First-principles data

Formula; Symmetry; System; Theory; Remark; Result; lab value
InOBr; Pmmn; +4.5% uniaxial strain along [010], other dimensions held; PBE+D3(BJ); -; "lowest optical phonon at the zone centre (negative if imaginary) 47.03 cm⁻¹; mean electronic relative permittivity 4.128; long-wavelength refractive index (mean over directions) 2.032"; -
Ga2TeSe; R3m; -; rev-vdW-DF2; -; lowest optical phonon at the zone centre (negative if imaginary) 48.91 cm⁻¹; -
KLiTe2; #194; at 1 GPa; GGA-PBE; -; lowest optical phonon at the zone centre (negative if imaginary) -39.84 cm⁻¹; -
AuCuIn2Sn4; #164; -; PET-OMat-S (machine-learned potential); -; lowest optical phonon at the zone centre (negative if imaginary) 32.60 cm⁻¹; -
ZnSe; #186; on the lattice of ZnS; GGA-PBEsol; -; "lowest optical phonon at the zone centre (negative if imaginary) 16.23 cm⁻¹; mean electronic relative permittivity 7.059"; unstrained ZnSe (F-43m): electronic permittivity 5.9
Rb2VNbO6; #225; -; PET-OMAD-S (machine-learned potential); -; lowest optical phonon at the zone centre (negative if imaginary) -335.6 cm⁻¹; -
TaSe2; -; isolated sheet, -0.75% uniaxial strain along a shortest lattice vector; r²SCAN; -; lowest optical phonon at the zone centre (negative if imaginary) 135.7 cm⁻¹; -
Mg4ZnSe5; #87; -; MACE-MPA-0 (machine-learned potential); -; lowest optical phonon at the zone centre (negative if imaginary) -28.11 cm⁻¹; -
PbSrNF; R3m; -; SevenNet-0 (machine-learned potential); doubtful: it relaxed to a cell whose proportions differ from the given one's by over 8%; lowest optical phonon at the zone centre (negative if imaginary) 53.54 cm⁻¹; -
Ca2ZrTiO6; #123; -; rigid-ion Morse (force field); -; lowest optical phonon at the zone centre (negative if imaginary) -36.35 cm⁻¹; -
SnTeO4; #65; -; PBE+D3(BJ); -; lowest optical phonon at the zone centre (negative if imaginary) 84.31 cm⁻¹; -
HfSSe; #12; +1.2% shear strain between [010] and [100]; PBE+D3(BJ); -; lowest optical phonon at the zone centre (negative if imaginary) 55.19 cm⁻¹; -
TiNbCrN3; P3m1; -; SevenNet-0 (machine-learned potential); -; lowest optical phonon at the zone centre (negative if imaginary) 89.00 cm⁻¹; -
Y3In2Al3N8; #8; -; PET-OMAD-S (machine-learned potential); -; lowest optical phonon at the zone centre (negative if imaginary) 87.40 cm⁻¹; -
AgAuTe; #63; -1.5% uniaxial strain along [001]; GGA-PBEsol; -; lowest optical phonon at the zone centre (negative if imaginary) 22.64 cm⁻¹; -
galena (PbS); #225; +0.75% biaxial strain in the (001) plane; GGA-PBE; -; lowest optical phonon at the zone centre (negative if imaginary) 23.35 cm⁻¹; -